r²SCAN+U predicts that nickel(II) metavanadate (NiV₂O₆) (space group C2/m) has a computed electronic band gap of 2.63 eV.
In experiments on HfS3 (monoclinic ZrSe3-type, P21/m), the smallest direct gap is 2.3 eV (nanostructure, UV-vis-NIR absorption). r²SCAN+rVV10 gives HfS3 (space group P21/m) a computed smallest direct band-gap energy E_g,dir of 1.50 eV.